[r²SCAN+D3(BJ)] CaCdAsH in P63mc, +1% uniaxial strain along [11-20]: average volume per atom = 19.9 Å³ per atom
[MACE-MPA-0 (machine-learned potential)] NbBiPb2O6 in No. 12: average volume per atom = 15.6 Å³ per atom
[HSEsol+SOC] La4In3Ga in R-3m: average volume per atom = 28.9 Å³ per atom
[vdW-DF3-opt1] Ag2AsPN4 in No. 82: average volume per atom = 11.8 Å³ per atom
[r2SCAN meta-GGA] CSi2 in I41/amd: average volume per atom = 13.1 Å³ per atom
[r2SCAN meta-GGA] Li2MgSbS4 in No. 121: average volume per atom = 22.8 Å³ per atom
[mBEEF] Al4CdN4Te in No. 160: average volume per atom = 14.5 Å³ per atom
[r2SCAN meta-GGA] ZnHg4Se2Te3 in No. 44: average volume per atom = 31.5 Å³ per atom
[rev-vdW-DF2] AlSe in No. 194: average volume per atom = 24.3 Å³ per atom
[HSE06 hybrid DFT] Sc2SbBi in No. 194, pressure: 2 GPa: average volume per atom = 25.6 Å³ per atom
[HISS+SOC] Hg4Se3Te in No. 160: average volume per atom = 29.9 Å³ per atom
[PET-OMAD-S (machine-learned potential)] NaBiO2 in C2/c: average volume per atom = 15.2 Å³ per atom; vs measured: volume = 15.60 Å³/atom (diffraction)
[GGA-PBEsol] Pb4Cd2Se5Te in P-3m1: average volume per atom = 27.1 Å³ per atom
[r²SCAN+SOC] CuAuSb4 in Fdd2: average volume per atom = 24.7 Å³ per atom
[r2SCAN meta-GGA] Zr2PbBa3O9 in No. 164: average volume per atom = 15.1 Å³ per atom
[MACE-MPA-0 (machine-learned potential)] Sb2Ge2O7 in No. 12, pressure: 12 GPa: average volume per atom = 11.8 Å³ per atom